{"compound": "CdTiPAs", "space_group": "R3m", "system": "O substituting for P, 12.5% O", "method": "GGA-PBEsol", "length of lattice vector a [Å]": 4.168, "unit-cell parameter c [Å]": 18.96, "average nearest-neighbor distance at the 4-coordinate dopant site [Å]": 2.392, "volumetric strain based on volume per atom [%]": -1.815}
{"compound": "Heusler GeLiPd2(110)", "space_group": "Fm-3m", "system": "10.6 Å film", "method": "r²SCAN", "surface formation energy [J/m^2]": 0.90}
{"compound": "PbSiSn2(010)", "space_group": "P21/m", "system": "8.9 Å film", "method": "r²SCAN", "surface formation energy [J/m^2]": 0.69}
{"compound": "CN2Zr3", "space_group": "P-1", "system": "boron substitutional on carbon, 1 in 4", "method": "GGA-PBE", "density of states N(E) averaged over approximately EF ± 0.4 eV [states/eV per atom]": 0.279}
{"compound": "ordered Hf0.5Zr0.5N", "space_group": "P4/nmm", "system": "oxygen substitutional on nitrogen (next to 5 Hf and 1 Zr), 1 in 16", "method": "SevenNet-l3i5 (machine-learned potential)", "substitution energy E_sub [eV]": -1.15}
{"compound": "ordered AlP0.75As0.25", "space_group": "R3m", "method": "HSE", "calculated Eg^dir [eV]": 3.017}
{"compound": "Al4As2BiSb(11-20)", "space_group": "R3m", "system": "8.5 Å film", "method": "MACE-MPA-0 (machine-learned potential)", "surface formation energy [J/m^2]": 0.45}
{"compound": "rhombohedral AlF3", "system": "gallium substitutional on aluminum, 1 in 8", "method": "HSE06@PBE", "calculated largest gap near EF [eV]": 9.647, "calculated HOMO-LUMO gap [eV]": 9.647, "experimental value": "undoped AlF3 (R-3c): band gap 11.0 eV (approximate value)"}
{"compound": "Ag3Sb(100)", "space_group": "Pmmn", "system": "7.4 Å film", "method": "r2SCAN+D4", "remark": "doubtful: it includes the strain energy of another functional's geometry", "surface formation energy [J/m^2]": 0.78}
{"compound": "4H-Cu", "space_group": "P63/mmc", "system": "(10-10) surface, 6.7 Å film", "method": "EAM (force field)", "surface formation energy [J/m^2]": 1.58, "experimental value": "Cu (Fm-3m): mean surface energy 1.65 J/m² (solid-vapor)"}
{"compound": "Al3O6Sc", "space_group": "R3", "system": "neutral missing aluminum atom (site 3 of 3), 40-atom cell, from the pure elements", "method": "GGA-PBEsol", "ΔEf [eV]": 11.94}
{"compound": "scheelite GeO4Zr(001)", "system": "13.2 Å film", "method": "HSE06@PBE", "calculated electronic band gap [eV]": 5.91}
{"compound": "MgO2Pb", "space_group": "P4mm", "system": "2D slab, 4 layers", "method": "PBE+D3(BJ)", "remark": "doubtful", "conduction band minimum below the vacuum level [eV]": 2.73}
{"compound": "ordered In0.25Ga0.75P", "space_group": "R3m", "system": "neutral gallium-on-phosphorus antisite defect (site 3 of 4), 32-atom cell, from the pure elements", "method": "RPBE+D3", "remark": "doubtful: it includes the strain energy of another functional's geometry", "ΔEf [eV]": 2.37}
{"compound": "CGe3Si3Sn(010)", "space_group": "Cm", "system": "3.8 Å film", "method": "BLYP", "vacuum work function [eV]": 4.48}
{"compound": "MoTe2", "space_group": "P21/m", "system": "2D slab, 1 layer", "method": "PBE+D2", "density of states N(E) averaged over approximately EF ± 0.2 eV [states/eV per atom]": 0.259}
{"compound": "HfO4Sn", "space_group": "P21/c", "method": "GGA-PBEsol", "minimum interatomic distance [Å]": 2.058}
{"compound": "N2ScY(110)", "space_group": "P4/mmm", "system": "11.8 Å film", "method": "GGA-PBE", "ionization potential [eV]": 3.21}
{"compound": "B1 CdS", "method": "r2SCAN+D4", "atomic volume [Å³/atom]": 20.1, "experimental value": "CdS (F-43m): volume 24.81 Å³/atom (diffraction)"}
{"compound": "ordered GaP0.5As0.5(001)", "space_group": "C2/m", "system": "13.6 Å film", "method": "SCAN", "remark": "doubtful: it includes the strain energy of another functional's geometry", "surface formation energy [J/m^2]": 1.17}
{"compound": "ordered Sc0.5Al0.5N(110)", "space_group": "P4/mmm", "system": "19.3 Å film", "method": "HSE", "conduction band minimum below the vacuum level [eV]": 2.10}
{"compound": "C54 TiSi2", "space_group": "Fddd", "system": "(100) surface, 3.6 Å film", "method": "DFT-LDA", "density of states N(E) averaged over approximately EF ± 0.2 eV [states/eV per atom]": 0.693}
{"compound": "AgAlCo4Ti2(100)", "space_group": "Cmmm", "system": "6.0 Å film", "method": "GGA-PBE", "vacuum work function [eV]": 4.23}
{"compound": "GaIn2Sb3", "space_group": "P3m1", "system": "neutral antimony-on-indium antisite defect (site 1 of 2), under +2% of biaxial strain in the (0001) plane ({111} on the underlying cubic axes), 24-atom cell", "method": "GGA-PBEsol", "average outward breathing displacement of the defect's nearest neighbours [Å]": 0.103, "maximum host-atom displacement [Å]": 0.128}